First-principles data

formula & lab value & method & volume [Å³ per atom] \\
\hline
alpha-NaFeO2-type BiKS$_{2}$ & volume 27.18 Å³/atom (293 K, diffraction) & DFT-PBE & 27.9 \\